Computed values

We ran HSE on Pb1 Sn1 (R-3m, No. 166) (uniaxially strained by -2% along [1-100]) and found that its near-Fermi-level density of states (DOS, window half-width ≈ 0.2 eV) is 0.134 states/eV per atom, its strain energy Es is 1.824 meV atom⁻¹ and its σ_uniaxial (tensile > 0) is -0.829 GPa.

When In3Al4P7 (R3m) (+3.6% uniaxial strain along [1-100]) is calculated with PBEsol+D3(BJ), the strain energy Es is 9.370 meV atom⁻¹ and the σ_uniaxial (tensile > 0) is 3.810 GPa.

We ran GGA-PBEsol on Hg1 I3 (C2, No. 5) (remark: without LO-TO splitting) and found that its top zone-centre optical mode is 141 1/cm.

When Bi1 Cs1 K1 Sc1 Te4 (P2/m, No. 10) is calculated with AM05, the volume is 36.1 Å^3/atom.

When LaBiO4 (C2/c) is calculated with GGA-PBEsol, the volume is 14.7 Å^3/atom.

When Ag2 Cl6 In1 Na1 (R3, No. 146) is calculated with MACE-MPA-0 (machine-learned potential), the lowest zone-center optical phonon frequency (negative if imaginary) is 29.42 1/cm.

When C1 Li1 Lu1 O6 Si1 (R3, No. 146) is calculated with B1WC, the calculated Eg is 5.49 eV.

When CsCl-type barium telluride is calculated with PET-OMAD-S (machine-learned potential), the volume is 36.4 Å^3/atom. As measured, BaTe (Fm-3m) has a volume of 42.62 Å³/atom (diffraction).

When Ag5Al (P-62m) is calculated with GGA-PBEsol, the volume is 16.3 Å^3/atom.

We ran PET-OMat-S (machine-learned potential) on K1 Na1 S2 Zn1 (P3m1, No. 156) and found that its E_form is -0.66 eV/atom.

When B2 Ir3 Sc1 (P6/mmm, No. 191) is calculated with OFR2, the E_form is -0.62 eV/atom.

We ran r²SCAN+rVV10 on Pt3 S4 Se2 (P3m1, No. 156) and found that its average electron effective mass is 0.26 m0.

When B1 Cu1 S1 Se1 (I212121, No. 24) is calculated with r²SCAN, the lowest zone-center optical phonon frequency (negative if imaginary) is 75.46 1/cm, the average κL at room temperature is 6.961 W/m·K and the directionally averaged lattice thermal conductivity at room temperature without isotope scattering is 7.121 W/m·K.

We ran vdW-DF-cx on Hf2 Nb1 Se8 Sn1 (P3m1, No. 156) and found that its near-Fermi-level density of states (DOS, window half-width ≈ 0.4 eV) is 0.247 states/eV per atom.

When magnesium orthosilicate (Mg2SiO4) (Fd-3m, No. 227) (biaxially strained by -3.6% in the (001) plane, cell otherwise fixed) is calculated with optPBE-vdW, the strain energy Es is 37.81 meV atom⁻¹ and the average in-plane stress (tensile positive) is -18.57 GPa.

When Ca3 Nb2 O9 Sr1 (P-3m1, No. 164) is calculated with EV93, the average high-frequency dielectric constant is 3.836, the polarization-averaged long-wavelength refractive index is 1.958 and the Δn (ne − no) is -0.178.

We ran MACE-MPA-0 (machine-learned potential) on Pb3 Si3 Sn2 (Amm2, No. 38) and found that its Voigt–Reuss–Hill shear modulus is 9.76 GPa, its Young's modulus (Voigt–Reuss–Hill average) is 27.01 GPa, its maximum zone-centre phonon frequency ω_max of the modelled cell is 322.2 1/cm, its Poisson's ratio νH in the Hill approximation is 0.384, its polycrystalline P-wave velocity is 2.878 km s⁻¹ and its polycrystalline transverse sound velocity is 1.251 km s⁻¹.

We ran GGA-PBEsol on Bi3 Ga1 In2 (I-4m2, No. 119) (at the lattice parameters of In2GaSb3) and found that its near-Fermi-level density of states (DOS, window half-width ≈ 0.2 eV) is 0.089 states/eV per atom.

We ran PET-OMAD-S+D3(BJ) (machine-learned potential) on BiSb3Se6 (Pm) and found that its Voigt–Reuss–Hill shear modulus is 23.86 GPa, its Young's modulus (Voigt–Reuss–Hill average) is 61.53 GPa and its Poisson's ratio νH in the Hill approximation is 0.290.

When Cs2RbTlCl4 (I4/mmm) (-1% uniaxial strain along [001]) is calculated with HSE, the lowest zone-center optical phonon frequency (negative if imaginary) is -51.04 1/cm.

When LiSr2AgO4 (P4/mmm) is calculated with r²SCAN, the volume is 13.8 Å^3/atom.

When Al1 Ga1 Te2 (P4/mmm, No. 123) is calculated with GGA-PBEsol, the volume is 24.2 Å^3/atom.

We ran r²SCAN on Rb2TeBr3Cl3 (Cm) and found that its average distance between each Br atom and its closest neighbour is 2.712 Å and its average distance between each Cl atom and its closest neighbour is 2.556 Å.

When LaMn2Ga2 (I4/mmm) is calculated with GGA-PBEsol (remark: not the ground state), the volume is 18.2 Å^3/atom.

We ran r²SCAN+D3(BJ) on Cu3 Ga3 S3 Se1 Te2 (P31m, No. 157) and found that its density is 5.093 g/cm^3, its mean nearest-neighbor separation is 2.348 Å, its a-axis lattice constant is 6.327 Å, its lattice constant c is 7.807 Å and its ⟨d⟩ from the Cu site to its 4 NNs is 2.426 Å.

When WMoSSe3 (P3m1) is calculated with optB88-vdW, the calculated Eg is 0.71 eV.

When Mg5 S3 Se1 Te1 (Imm2, No. 44) is calculated with CAM-B3LYP, the calculated direct band gap is 5.604 eV.

When Ag2GeSTe2 (Cmc21) is calculated with PET-OMat-S (machine-learned potential), the volume is 28.7 Å^3/atom.

We ran LDA on Al1 In2 Sb3 (I-4m2, No. 119) and found that its volume is 31.6 Å^3/atom.

When Cu1 Sn4 (Ccce, No. 68) (uniaxially strained by +1% along [010]) is calculated with GGA-PBEsol, the near-Fermi-level density of states (DOS, window half-width ≈ 0.2 eV) is 0.432 states/eV per atom, the strain energy Es is 0.557 meV atom⁻¹ and the σ_uniaxial (tensile > 0) is 0.999 GPa.

When Hf1 N4 Ti2 Zr1 (P3m1, No. 156) is calculated with LDA, the E_form is -2.06 eV/atom.

When FeAl2 (Fmmm) is calculated with GGA-PBEsol, the volume is 14.7 Å^3/atom.